First-principles data

SrCl2 (No. 136) by MACE-MPA-0 (machine-learned potential) -> atomic volume 34.8 Å³ per atom; vs experiment: SrCl2 (Fm-3m): volume 28.23 Å³/atom (diffraction)
Pd4GeSi3 (No. 6) by PET-OMat-S (machine-learned potential) -> atomic volume 15.5 Å³ per atom